First-principles data

| Formula | Symmetry | System | experimental value | Method | Remark | Result |
|---|---|---|---|---|---|---|
| GaN doped to 10^15.5 cm⁻³ with magnesium, grown at 800 °C in 10^0 bar of hydrogen with the anion chemical potential a fraction 1 of the way from the anion-poor to the anion-rich limit, and subsequently annealed at 800 °C | - | - | - | HSE (33% exact exchange) | hydrogen from H2 or its compound with the anion, whichever gives it the lower chemical potential | acceptor level 0.461 eV |
| TlTaS3 | Pnma, orthorhombic | - | - | r2SCAN+rVV10 | - | magnetic moment 0.00 μB/atom |
| Mo2Au6AlC (010) | Pmm2, orthorhombic | differently terminated | - | r2SCAN | - | surface energy 0.84 J/m2 |
| ordered NdGa0.5Al0.5O3 | P2_1/c, monoclinic | neutral O vacancy defect | - | r2SCAN | 4f moments left out | change of the net moment by a vacancy 0.00 μB |
| TiO2 | I-42d | (110) surface, against: Si | TiO2 (P42/mnm): ionisation energy = 8.2 eV ((110) face); TiO2 (phase not stated): electron affinity = 4.8 eV (single crystal, (110) face, derived from measured work function minus bulk Fermi level depth, UPS and conductivity) | r2SCAN+rVV10 | - | ionisation energy by the slab's functional 7.21 eV; electron affinity by the slab's functional 3.32 eV |
| Rh4Hg2B3 | Amm2 | - | - | r2SCAN+rVV10 | - | formation energy -0.26 eV/atom |
| LiScSb | F-43m | - | - | r2SCAN | - | density 4.69 g/cm³; energy above competing phases 332 meV/atom; cohesive energy 3.27 eV/atom; states at Fermi level 0.50 per eV per atom |
| BaPd2Ga2 | I4/mmm, tetragonal | - | - | r2SCAN | - | surface energy of the lowest termination of the easiest face 0.41 J/m²; work function of the lowest termination of the easiest face 2.02 eV |
| Cs2HgI4 | P21/m | - | - | HSE06 | - | calculated least direct gap 2.83 eV |
| Pd2Ga | Pnma, orthorhombic | - | formation enthalpy = -193.2 kJ/mol, or -0.6675 eV/atom (powder, direct synthesis calorimetry) | r2SCAN | - | formation energy -0.65 eV/atom |
| Cs2(IO3)I | R3m, rhombohedral | - | - | DD-r2SCANH with spin-orbit coupling | - | calculated band gap 5.90 eV |
| Ni2Ga | P2/m, monoclinic | - | - | r2SCAN | - | density 9.10 g/cm³; energy above competing phases 64 meV/atom; cohesive energy 4.32 eV/atom; states at Fermi level 0.63 per eV per atom |
| B2 TiZn | Pm-3m | (110) surface | - | learned potential, on a structure that it relaxed and DFT didn't | - | adsorption energy of Cl by a learned potential, which relaxed the structure -2.33 eV; adsorption energy of OH by a learned potential, which relaxed the structure -1.98 eV; adsorption energy of Cl less that of OH by a learned potential, which relaxed the structure -0.35 eV |
| LaRh (110) | Pm-3m, cubic | - | - | r2SCAN+rVV10 | - | work function 2.93 eV |
| Nd4PO4Cl | P-3m1 | - | - | r2SCAN | - | mean surface energy of the equilibrium shape 0.65 J/m²; share of the equilibrium shape on its main form of face 65 %; flatness of the equilibrium shape 1.51; elongation of the equilibrium shape 1; sphericity of the equilibrium shape 0.83; formation energy of a 5 nm particle -3.014 eV per atom |
| ScIr3B4 | P6_3/m, hexagonal | - | - | r2SCAN | - | formation energy -0.63 eV/atom |
| Li3NbO4 | P2/c, monoclinic | - | - | r2SCAN+rVV10 | - | density 4.02 g/cm³; energy above competing phases 6 meV/atom; cohesive energy 5.54 eV/atom |
| ScPd2Hg (111) | Fm-3m, cubic | - | - | r2SCAN+rVV10 | - | surface energy 1.66 J/m2 |
| ZrHgCdIn | Pmmm, orthorhombic | - | - | PBE | - | formation energy -0.22 eV/atom |
| BaPtCd2 | Cmcm | - | - | PBE | - | formation energy -0.54 eV/atom |
| Tl3SbO3 (010) | P2_1/c, monoclinic | - | - | r2SCAN+rVV10 | - | semilocal ionisation energy 4.90 eV; semilocal electron affinity 2.94 eV |
| CaRh2B2 (111) | Fddd, orthorhombic | - | - | r2SCAN | - | surface energy 1.45 J/m2 |
| NdCdSn | Pnma | (101) surface | - | RPBE | - | adsorption energy of H by RPBE -0.25 eV; adsorption energy of CH3 by RPBE 0.65 eV; adsorption energy of H less that of CH3 by RPBE -0.90 eV |
| Mg2Ni5CuB | P4/mmm, tetragonal | - | - | r2SCAN | - | magnetic moment 0.00 μB/atom |
| NaSrBi | P4/nmm, tetragonal | - | - | r2SCAN | - | formation energy -0.90 eV/atom |
| Au(100)\|MgO\|NiO at −2% strain | - | - | - | VASP (PBE+U) | - | work function 4.36 eV; ordering energy 51.7 meV; work of separation 0.324 J/m² |
| Li2Ce4N4S3 | R-3m, rhombohedral | - | - | r2SCAN+rVV10 | - | density 5.47 g/cm³; energy above competing phases 2 meV/atom; cohesive energy 5.66 eV/atom |
| DyNiZn | P-62m, hexagonal | - | - | r2SCAN | - | formation energy -0.46 eV/atom |
| L12 Pt3Zn | Pm-3m | (111) surface | - | PBE | - | surface energy 1.36 J/m2 |
| AcRh (110) | Pm-3m, cubic | - | - | PBE | - | work function 2.71 eV |
| CaBe15S16 | I-43m, cubic | - | - | r2SCAN | - | formation energy -1.23 eV/atom |
| Na5Ba2LaO6 | Cm, monoclinic | - | - | r2SCAN | - | volume 17.3 Å³/atom |